Simulation summary

Crystal, Symmetry, Case, measured, Method, Remark, Result
hexagonal AlBNP, "P-6m2, hexagonal", -3% strain applied along the [11-20] axis, -, PBE+D3(BJ), -, average Poisson strain 0.500 %
orthorhombic Nb2W3, "Fmmm, orthorhombic", (001) in-plane biaxial strain of +3%, -, DFT (r2SCAN), -, average DOS within approximately ±0.2 eV of the Fermi level 0.537 states/eV per atom
VSnS4, -, "2D slab, same cell size and shape as VSnSe4", -, DFT (PBEsol), -, mean distance to the closest neighbouring atom 2.428 angstrom; vertical distance between the top and bottom atoms 2.737 angstrom; average distance from the S site to its 3 nearest neighbors 2.501 angstrom
Ti2SiGe, Pmmm, +0.5% biaxial strain in the (001) plane, -, PBE+SOC, -, average DOS within approximately ±0.2 eV of the Fermi level 0.603 states/eV per atom
Nb2Se3S, -, "2D slab, +2.25% in-plane biaxial strain", -, PET-MAD-S 1.6 (machine-learned potential), -, E_strained − E_unstrained 11.75 meV per atom; mean normal membrane stress (tension positive) 2.345 N/m
Sn4S3Se, Imm2, -3% uniaxial strain along [100], -, rev-vdW-DF2, -, "E_strained − E_unstrained 4.799 meV per atom; uniaxial stress (+ tensile, − compressive) -2.004 GPa"
TaNbW2S8, Pmm2, -, -, DFT (r2SCAN), -, average DOS within approximately ±0.4 eV of the Fermi level 0.331 states/eV per atom
Sb2Se2Te, -, sheet, -, hybrid DFT (HSE06), doubtful, electron affinity χ 4.02 eV
hexagonal MgSiN2, "P-6m2, hexagonal", -, -, DFT (PBE), -, ΔEf -0.47 eV atom⁻¹
hexagonal ScB5N6, "P-62m, hexagonal", -, -, r²SCAN+D3(BJ), doubtful, mh* (harmonic average over directions) 2.443 mₑ
trigonal Cd2SeTe, "P3m1, trigonal", -, -, revPBE, -, atomic volume 33.7 Å^3/atom
cubic PbO, "Fm-3m, cubic", -, "PbO (tetragonal, P4/nmm): density 9.355 g/cm³", DFT (LDA), -, density 11.05 g/cm^3; mean distance to the closest neighbouring atom 2.560 angstrom; length of lattice vector a 5.120 angstrom; average distance from the Pb site to its 6 nearest neighbors 2.560 angstrom
B1 LiH, -, (111) in-plane biaxial strain of -1.2%, unstrained LiH (Fm-3m): volume 8.45 Å³/atom (diffraction), DFT (PBE), -, atomic volume 8.0 Å^3/atom
tetragonal Mn3Co3Pt2, "P4mm, tetragonal", -1.2% strain applied along the [110] axis, -, DFT (LDA), not the ground state, average DOS within approximately ±0.2 eV of the Fermi level 1.221 states/eV per atom; near-EF spin polarization -25.32 %; largest on-site spin moment 3.414 Bohr magnetons
monoclinic ZrTiO4, "C2/m, monoclinic", +1.5% biaxial (010) strain at constant perpendicular cell length, "unstrained ZrTiO4 (alloy, Pbcn): highest zone-centre phonon 799 cm⁻¹ (Raman spectroscopy)", DFT (r2SCAN), without LO-TO splitting, highest Γ-point phonon frequency 819 cm-1
trigonal Rb4PtPdC4, "P-3m1, trigonal", (0001) in-plane biaxial strain of +1.5%, -, PBE0@PBE, -, calculated minimum direct band gap 2.968 eV